Simulation summary

monoclinic AlGaO₃, neutral Al on the Ga site, 30-atom supercell, referenced to the pure elements | r2SCAN+D3(BJ) | formation energy -3.02 eV
SiTiN₂ in R3̄m, (112̄0)-oriented surface, slab thickness = 8.3 Å | DFT-LDA (remark: doubtful: it includes the strain energy of another functional's geometry) | surface energy 2.79 J/m2
In4Ga3AlN8 in P3m1, Zn substituting for In (site 2 of 4), 1 in 12 | MACE-MPA-0 (machine-learned potential) | substitution energy 0.17 eV
Zr₂Hg₂P₃Cl₃ in C2/m | PBE+D3(BJ) | mean distance from Hg to its 5 nearest neighbours 2.722 Å
AuCu3-type Pb₃La | DFT (PBE) | density of states within about 0.4 eV of the Fermi level 0.609 states/eV per atom | shear modulus (Hill average) 20.76 GPa | Young's modulus (Hill average) 54.35 GPa | elastic constant C11 66.59 GPa | elastic constant C12 37.87 GPa | elastic constant C44 26.58 GPa
TiZrSiGe in Pm | r2SCAN meta-GGA | formation energy -0.79 eV/atom
AlCuNi₂ in Pmm2 | PET-OMat-S (machine-learned potential) | shear modulus (Hill average) 64.52 GPa | Young's modulus (Hill average) 170.8 GPa | Poisson's ratio (Hill average) 0.323 | longitudinal speed of sound in a polycrystal 5.782 km/s | transverse speed of sound in a polycrystal 2.954 km/s | elastic Debye temperature 434.4 K
molybdenum(IV) sulfide (MoS₂), Cl atom occupying a S lattice site in a sheet, x_Cl = 12.5% | r2SCAN meta-GGA | height between the outermost atoms 3.250 Å | mean distance from the doped site to its 3 nearest neighbours 2.545 Å | change in area per atom 1.581 %
chromium phosphorus tetrasulfide (CrPS₄) in C2/m | HSE06 hybrid DFT | theoretical band gap 2.04 eV [lab value: optical gap 1.4 eV (optical absorption edge)]
dihafnium sulfide (Hf₂S) in P6₃/mmc, -0.8% biaxial strain in the (0001) plane | DFT (PBE) | lattice constant a 3.359 Å | lattice constant c 11.85 Å [lab value: unstrained Hf2S (hexagonal, P63/mmc): a = 3.374, c = 11.788 Å]
Cu2O in Cmme, under +2.4% of biaxial strain in the (110) plane | DFT (PBE) | lattice constant a 5.840 Å | lattice constant b 6.239 Å | lattice constant c 4.412 Å
orthorhombic palladium monosilicide | rev-vdW-DF2 (remark: doubtful: it includes the strain energy of another functional's geometry) | formation energy -0.47 eV/atom [lab value: formation enthalpy -0.28 eV/atom]
AlBNAs in R3m, (112̄0)-oriented surface, slab thickness = 4.9 Å | HSE06@PBE (remark: doubtful: the step to a band edge, which was taken from another method's bands, may not hold here) | theoretical smallest direct gap 1.183 eV
cotunnite-type calcium dihydride, (010)-oriented surface, slab thickness = 3.5 Å | HSE06@PBE | theoretical band gap 4.86 eV
CoFeSi₄ in R3̄m, (112̄0)-oriented surface, slab thickness = 5.7 Å | DFT (PBEsol) (remark: doubtful) | mean distance to the nearest neighbour 2.270 Å | distance between the film's outermost nuclei 3.903 Å | shortest distance between two atoms 2.241 Å
GaAlNP in Pmm2, neutral P vacancy, under -0.5% of biaxial strain in the (001) plane ({001} on the underlying tetragonal axes), 32-atom cell | DFT-LDA (remark: doubtful) | density of states within about 0.4 eV of the Fermi level 0.149 states/eV per atom